Computed values

Q: What does DFT (r2SCAN) give for Cu2HgBr4 (I-42m)?
A: The lattice parameter along the a axis is 5.650 Å and the c lattice constant is 12.09 Å.

Q: What does DFT-PBEsol give for tetragonal NiCu5 (P4/mmm, No. 123)?
A: The lattice parameter along the a axis is 2.505 Å, the c lattice constant is 10.61 Å, the density is 9.389 g/cm³, the mean nearest-neighbour (NN) spacing is 2.488 Å and the separation of the closest pair of atoms is 2.471 Å.

Task: estimate the DFT-PBEsol result for B2 YRh (Pm-3m, No. 221).
Answer: lattice parameter along the a axis 3.382 Å
Experiment gives it a = 3.407 Å (diffraction).

Q: What does DFT-PBE give for NiAs-type PtSb (P63/mmc, No. 194)?
A: The lattice parameter along the a axis is 4.226 Å and the c lattice constant is 5.540 Å.
Experimentally, it has a = 4.14, c = 5.48 Å (NiAs type (B8)).